Simulation summary

α-boron (#166) (ε_[11-20] = -1.6%, uniaxial) was studied in DFT-r2SCAN, where its average volume per atom equals 7.1 A^3/atom. Experimentally, unstrained B (R-3m) has a volume of 7.32 Å³/atom (diffraction).
Within r2SCAN+rVV10, C22F14 (perfluoropentacene) (#12) (pressurized to 2 GPa) is found to have an average volume per atom of 10.8 A^3/atom. In the lab, C22F14 (C2/m) at ambient pressure shows a volume of 12.50 Å³/atom (diffraction).
Within DFT-r2SCAN, In7Te (#225) (ε_[110] = -1.5%, uniaxial) (remark: doubtful: the k-mesh, or the interpolation on it, may be too coarse) is found to have an average volume per atom of 27.7 A^3/atom.
Within DFT-PBEsol, D88 Ge3Mn5 (biaxially strained by -1.2% in the (0001) plane) is found to have an average volume per atom of 12.8 A^3/atom.
Within DFT (LDA), CS2 (Cmce) (remark: doubtful: it relaxed to a cell whose proportions differ from the given one's by over 8%) is found to have an average volume per atom of 21.9 A^3/atom.
Ir5Pd (#164) was studied in DFT-r2SCAN, where its average volume per atom equals 14.4 A^3/atom.
Within DFT-PBEsol, Hf3N5Ta2 (#12) (biaxially strained by +3.6% in the (001) plane) is found to have an average volume per atom of 11.5 A^3/atom.
Within DFT-PBEsol, Cu11Ir (#12) is found to have an average volume per atom of 11.6 A^3/atom.